DFT results

1. ZnCuCd2O4 (space group P-42m): MS-B86bl magnetization M 0.13 Bohr magnetons per atom
2. Al2NaS3I (space group Cm), -0.75% biaxial strain in the (001) plane: r2SCAN meta-GGA cell volume per atom 26.3 A^3/atom
3. SnO2 (space group I-4): GGA-PBEsol ε∞ (isotropic average) 2.851, direction-averaged n(0) 1.688, birefringence (ne − no) -0.005; vs measured: SnO2 (P42/mnm): refractive index 2.1; SnO2 (cassiterite (rutile), P42/mnm): size of the birefringence 0.097 (at 589 nm); SnO2 (rutile, P42/mnm): electronic permittivity 4 (directional average)
4. Al7P2As3Sb2 (space group R3m): GGA-PBEsol c13 36.70 GPa, c33 136.0 GPa, c44 31.98 GPa, Poisson's ratio (Voigt–Reuss–Hill average) 0.271, Vickers hardness (empirical model) 5.579 GPa, polycrystalline longitudinal elastic wave velocity vl 5.733 km/s
5. In2AsPSe6Te2 (space group P1): PET-OMat-S (machine-learned potential) cell volume per atom 32.2 A^3/atom
6. ordered ZnS0.2Se0.8 (space group R3m), +1.2% biaxial strain in the (11-20) plane: GW (G₀W₀@PBEsol) calculated direct band gap 2.302 eV; vs measured: ZnS0.2Se0.8 (P63mc): band gap 2.84 eV (nanostructure, UV-vis absorption edge)
7. Ga4PAsSb2 (space group Pmm2): GGA-PBEsol wavenumber of the lowest-lying optical phonon at the Brillouin zone centre (negative if imaginary) 53.48 1/cm
8. ordered CdSe0.2Te0.8 (space group I-4): DFT-LDA calculated direct band gap 0.554 eV; vs measured: CdSe0.2Te0.8 (alloy, F-43m): band gap 1.43 eV (photoluminescence)
9. W3FeV4 (space group Im-3m), +1.8% shear strain between [110] and [001]: TASK density of states within about 0.2 eV of the Fermi energy 0.442 states/eV per atom
10. PdV8 (space group I4/mmm): AM05 calculated band gap 0.00 eV
11. Cs2H2S (space group I4/mmm): GGA-PBEsol (remark: without LO-TO splitting) maximum zone-center phonon frequency (no LO-TO splitting) 4042 1/cm
12. PdZn5 (space group P-62m): r2SCAN+D3(BJ)-ATM density of states within about 0.2 eV of the Fermi energy 0.244 states/eV per atom
13. Al2CaTe4 (space group Cccm): evGW0@PBEsol calculated band gap 2.41 eV
14. cubic TiBaO3 (space group Pm-3m): r2SCAN meta-GGA cell volume per atom 12.7 A^3/atom; vs measured: volume 12.89 Å³/atom (diffraction)
15. SiAsS (space group P-1), +2.4% uniaxial strain along [100], other dimensions held: PET-MAD-S 1.6+D3(BJ) (machine-learned potential) wavenumber of the lowest-lying optical phonon at the Brillouin zone centre (negative if imaginary) 100.8 1/cm
16. Mg3RhGa2 (space group Immm): MACE-MPA-0 (machine-learned potential) (remark: doubtful: it relaxed to a cell whose proportions differ from the given one's by over 8%) bulk modulus B0 67 GPa
17. InAl2GaP4 (space group Pmm2): r2SCAN meta-GGA density 3.475 g/cm^3, mean NN distance 2.388 Å, unit-cell parameter a 3.938 Å, unit-cell parameter b 7.903 Å, c-axis length 5.564 Å, avg. distance from Ga to its 4 NNs 2.375 Å
18. SnTl2STe2 (space group P3m1): r2SCAN+SOC density of states within about 0.2 eV of the Fermi energy 0.520 states/eV per atom
19. palmierite-type Nb2Ba3O8: DD-RSH-CAM calculated band gap 7.72 eV
20. CaAl2C2 (space group P-3m1), -2.4% biaxial strain in the (0001) plane: r2SCAN meta-GGA strain energy 18.02 meV/atom, mean biaxial stress (tension positive) -9.597 GPa
21. Y2O3 (space group P63/mmc): BLYP wavenumber of the lowest-lying optical phonon at the Brillouin zone centre (negative if imaginary) 40.69 1/cm
22. VTa2HfC3 (space group R3m): GGA-PBEsol heat of formation -0.64 eV/atom
23. RbFeF6 (space group R-3m), on the lattice of RbRuF6: r2SCAN+SOC calculated band gap 2.15 eV
24. Al3Ga4Sb4As3 (space group R3m): r2SCAN meta-GGA unit-cell parameter a 4.207 Å, c-axis length 72.08 Å, density 4.833 g/cm^3, mean NN distance 2.541 Å
25. Sn2Mg3Te5 (space group C2/m): r2SCAN meta-GGA directional harmonic mean hole mass ⟨1/mh*⟩⁻¹ 0.165 m₀
26. InAu6 (space group P4/mmm): LDA (VWN) density of states within about 0.2 eV of the Fermi energy 0.327 states/eV per atom
27. BN (space group P-6m2): r2SCAN+rVV10 density 2.339 g/cm^3, mean NN distance 1.444 Å, unit-cell parameter a 2.500 Å, shortest B–X distance (X any atom) 1.444 Å; vs measured: a = 2.504, c = 6.661 Å (α, hexagonal); BN (phase not stated): density 2.27 g/cm³ (theoretical density)
28. D019 Mg3Y: GGA-PBEsol heat of formation -0.08 eV/atom
29. Ca5SrP3At3 (space group Cm), at 1.5 GPa: PET-MAD-S 1.6 (machine-learned potential) cell volume per atom 30.8 A^3/atom
30. K2CsP (space group Fm-3m): r2SCAN meta-GGA (remark: doubtful) average electron effective mass 0.21 m₀
31. SnPbCaSrO6 (space group Pc): MACE-MPA-0 (machine-learned potential) Hill-averaged shear modulus GH 61.14 GPa, Hill-averaged Young's modulus 157.9 GPa, highest Gamma-point phonon wavenumber of the calculated cell 632.7 1/cm, ΔE_mix vs. P21/c Sr2PbSnO6 and P21/c Ca2PbSnO6 6.589 meV/atom, Poisson's ratio (Voigt–Reuss–Hill average) 0.292, polycrystalline longitudinal elastic wave velocity vl 5.654 km/s
32. ordered InP0.2Sb0.8 (space group I-4): SevenNet-0 (machine-learned potential) c44 14.57 GPa, Poisson's ratio (Voigt–Reuss–Hill average) 0.355, Vickers hardness (empirical model) 1.859 GPa, polycrystalline longitudinal elastic wave velocity vl 3.220 km/s, S-wave velocity of the polycrystalline material 1.527 km/s, Debye characteristic temperature from elastic data 157.4 K